Simulation summary

In experiments on CoO(OH) (P63/mmc), the volume is 7.77 Å³/atom (diffraction). Calculations on CoO(OH) (Pca2₁, no. 29) with r2SCAN+rVV10 yield a volume of 6.8 Å³ per atom.
Calculations on Hf2HgS (R-3m) with r2SCAN yield a volume of 19.4 Å³ per atom.
With PBE, we obtain for Hf₂TiV₃ (P6₃/mmc, no. 194) a volume of 16.9 Å³ per atom.
With PBE, we obtain for BaSr₂Bi₂ (P3̄m1, no. 164) a volume of 45.2 Å³ per atom.
With r2SCAN+rVV10, we obtain for La3SbO4(OH) (R3m) a volume of 17.2 Å³ per atom.
In the lab, BaTiO3 (R3m) shows a volume of 12.84 Å³/atom (diffraction). With r2SCAN, we obtain for BaTiO₃ (P4₁, no. 76) (NM calculation) a volume of 13.0 Å³ per atom.
With PBE, we obtain for Sc₂TaGa₂ (I4₁/amd, no. 141) a volume of 19.8 Å³ per atom.
Calculations on Gd₂Mg₃Au₅ (I4/m, no. 87) with PBE yield a volume of 20.8 Å³ per atom.
Experimentally, Ca2Mg(PO4)2·2H2O (P-1) has a volume of 9.77 Å³/atom (diffraction). Calculations on collinsite (Ca₂Mg(PO₄)₂·2H₂O) with r2SCAN+rVV10 yield a volume of 9.6 Å³ per atom.
Calculations on W₂BeB₂ (Cmmm, no. 65) with r2SCAN yield a volume of 10.0 Å³ per atom.
With r2SCAN, we obtain for SrCuOCl₂ (C2/c, no. 15) a volume of 24.3 Å³ per atom.
With r2SCAN, we obtain for Sr₂PCl (R3̄m, no. 166) a volume of 30.1 Å³ per atom.
With r2SCAN, we obtain for Ba₃Er₂O₆ (R3̄c, no. 167) a volume of 17.6 Å³ per atom.
Calculations on SrTiN2 (P4/nmm) with PBE yield a volume of 14.7 Å³ per atom.
With r2SCAN, we obtain for K₂CrVF₆ (Fm3̄m, no. 225) a volume of 14.2 Å³ per atom.
With r2SCAN, we obtain for Li₇Zr₂N₅ (R3m, no. 160) a volume of 9.6 Å³ per atom.
Calculations on PuVO4 (I41/amd) with r2SCAN+U yield a volume of 14.2 Å³ per atom.
With r2SCAN+U, we obtain for Sr₃Bi₂Fe₂O₉ (I4/mmm, no. 139) a volume of 14.7 Å³ per atom.
Calculations on SmRhZn (Pnma, no. 62) with r2SCAN yield a volume of 19.3 Å³ per atom.
Experiment gives BaZn2(PO4)2 (P21/c) a volume of 14.78 Å³/atom (diffraction). Calculations on BaZn₂(PO₄)₂ (P3̄, no. 147) with r2SCAN yield a volume of 15.2 Å³ per atom.
With r2SCAN, we obtain for ZnMoN2 (P63mc) a volume of 10.5 Å³ per atom.
Calculations on ErCl₃ (Cmcm, no. 63) with r2SCAN yield a volume of 24.4 Å³ per atom.
With rev-vdW-DF2, we obtain for Na2SnGeF6 (Pm) a volume of 16.4 Å³ per atom.
Calculations on Ti₃W₂C₅ (R3̄m, no. 166) with r2SCAN yield a volume of 10.1 Å³ per atom.